Simulation summary

Crystal & Symmetry & System & Theory & Computed energy band gap [eV] & observed \\
\hline
NaAgO (sodium silver oxide) & F$\bar{4}$3m & - & PBE0 & 0.85 & - \\
PbSnZr$_{2}$Ba$_{4}$O$_{12}$ & I4/mmm & under +1.12% shear between [110] and [001] & HSEsol & 2.65 & - \\
InGa3Al2P6 & P-4m2 & -1% biaxial strain in the (110) plane & PBE0@PBE & 2.65 & - \\
MoWS$_{2}$Se$_{2}$ & - & 2D form & DFT-r2SCAN & 1.60 & - \\
InScSiGeO$_{7}$ & P1 & +2.4% isotropic strain within the (001) plane & r2SCANh & 4.75 & - \\
MgZnO$_{2}$ (magnesium zinc oxide) & Pmc2$_{1}$ & - & WC & 2.02 & Mg0.5Zn0.5O (alloy): band gap 4.5 eV (film, metastable solid solution) \\
TiO2 & P6222 & -1.5% biaxial strain in the (11-20) plane & DFT-PBEsol & 3.42 & unstrained TiO2 (phase not stated): band gap 3.0 eV (298 K) \\
LaRhGe3 & I4mm & on the lattice of LaRhSi3 & rSCAN & 0.00 & unstrained LaRhGe3 (I4mm): band gap 0 eV (a metal, no gap) \\
Ag2S & Cmcm & +2.4% biaxial strain in the (100) plane & DFT-PBE & 1.00 & unstrained Ag2S (α, monoclinic): band gap 1.0 eV (298 K, approximate) \\
cubic diamond (carbon) & - & - & HSE06@PBE & 5.25 & band gap 5.47 eV (diamond, 300 K) \\
stannite CdCu$_{2}$SiTe$_{4}$ & I$\bar{4}$2m & at p = 8 GPa & DFT-r2SCAN & 0.92 & - \\
CdAlInTe4 & I-4 & - & LAK & 1.97 & - \\
Nb$_{2}$CN & R$\bar{3}$m & - & optB86b-vdW & 0.00 & - \\
CdSnO3 & C2/m & -2.4% biaxial strain in the (100) plane & PBE0@PBE & 2.89 & unstrained CdSnO3 (Pnma): band gap 3.0 eV (powder) \\
Nb7Pt6 & R-3m & - & RPBE & 0.00 & - \\
In$_{4}$GaAlP$_{6}$ (indium gallium aluminum phosphide) & Cm & +1.5% axial strain in the [100] direction & DFT-HSE06 & 1.86 & - \\
Mo$_{4}$S$_{5}$Te$_{3}$ & Pm & - & HSE06@PBE & 0.68 & - \\
SnSi7 & Cm & - & rSCAN & 0.32 & - \\
PtWS$_{4}$ (platinum tungsten sulfide) & P2/m & - & MS2 & 0.00 & - \\
aluminium selenide & R3 & - & WC & 0.93 & Al2Se3 (α): band gap 3.1 eV \\
RbAgBi$_{2}$O$_{4}$ (rubidium silver bismuth oxide) & C2 & cell parameters taken from RbKBi$_{2}$O$_{4}$ & HSE06@PBE & 2.40 & - \\
CsCl-type indium(III) antimonide & Pm$\bar{3}$m & - & DFT-r2SCAN & 0.00 & InSb (zincblende, F-43m): band gap 0.17 eV (300 K) \\
Ba$_{3}$O$_{2}$Te & I4/mmm & - & DFT-PBEsol & 1.22 & - \\
Sc$_{2}$GaY$_{2}$N$_{5}$ (scandium gallium yttrium nitride) & I4/mmm & -0.5% axial strain in the [100] direction & LAK & 0.89 & - \\
CdSiN$_{2}$ & R3m & cell parameters taken from ZnSiN$_{2}$ & DFT-PBE & 0.23 & - \\
half-Heusler ScNiBi & F-43m & - & DFT-PBEsol & 0.17 & - \\
KAlTe$_{2}$ (potassium aluminum telluride) & I4/mcm & -2% isotropic strain within the (001) plane & PBE0 & 2.97 & - \\
BaSrHf2O6 & P4/mmm & - & HSE06@PBE & 5.46 & - \\
w-aluminium nitride & - & - & rSCAN & 4.72 & band gap 6.2 eV (wurtzite, 300 K, direct) \\
TaNbO$_{5}$ (tantalum niobium oxide) & Pm & at p = 12 GPa & HSE06@PBE & 4.63 & - \\
ScGaN$_{2}$ (scandium gallium nitride) & P3m1 & - & GW (G0W0@PBE) & 2.88 & - \\
Li$_{4}$OS & P$\bar{4}$3m & - & DFT-PBE & 2.72 & - \\